Calculated properties

## NiAs-type vanadium(II) sulfide
PET-OMat-S (machine-learned potential) results
cell volume per atom: 13 Å³/atom
lab value: volume = 14.21 Å³/atom (diffraction)

## In2AlSb3 in Imm2
mBJ results
electron effective mass: 0.06 m0

## ScCu7O12 in Im-3, (110)-plane biaxial strain: +1.5%
DFT-PBEsol results
density of electronic states g(E) within roughly 0.4 eV on either side of the Fermi level: 0.451 states/eV per atom
E_strained − E_unstrained: 3.248 meV per atom
⟨σ∥⟩ (tension positive): 4.181 GPa

## CoPdAu2In in P3m1, +1% [0001] uniaxial strain
DFT (r2SCAN) results
average strain perpendicular to the loading direction: -0.388 %

## MgScPt4Ga2 in Amm2
DFT-PBEsol results
density of electronic states g(E) within roughly 0.2 eV on either side of the Fermi level: 0.353 states/eV per atom

## Ti2Pt2SiGe in P21/m, 8 GPa
GAM results
remark: doubtful: the average over energy may be far from the value at the Fermi level itself, and can even change the other way
density of electronic states g(E) within roughly 0.4 eV on either side of the Fermi level: 0.439 states/eV per atom

## RuO4 in C2/c, at 3 GPa
DFT (LDA) results
calculated E_gap: 2.5 eV

## CaCuSb2 in P4/nmm
PET-OMat-S (machine-learned potential) results
cell volume per atom: 24 Å³/atom

## InBiO4 in Cmcm
DFT-PBEsol results
cell volume per atom: 15 Å³/atom

## Y3PdMg2 in P4/mmm
DFT-PBEsol results
cell volume per atom: 24 Å³/atom

## V5Pd in C2/m
DFT-PBEsol results
formation energy per atom: -0.1 eV/atom

## ScMo2AlIn3 in Cmmm, ordered Cmmm structure with 25% unlike-atom pairs
PET-OMat-S (machine-learned potential) results
cell volume per atom: 19 Å³/atom